Na5AlO4 (Pbca): calculated and measured properties

### Volume
| source | value | notes |
|---|---|---|
| r2SCAN meta-GGA | 13.18 Å³/atom | calculated |
| r2SCAN0 | 12.9 Å³/atom | calculated |
| measured | 13.29 Å³/atom | diffraction |